{"compound": "stephanite (Ag5SbS4)", "system": "at the r2SCAN geometry", "method": "G0W0 from r2SCAN, plus r2SCAN's shift by spin-orbit coupling", "computed band gap [eV]": 1.59, "expt.": "band gap 1.62 eV (stephanite, powder, diffuse reflectance spectroscopy)"}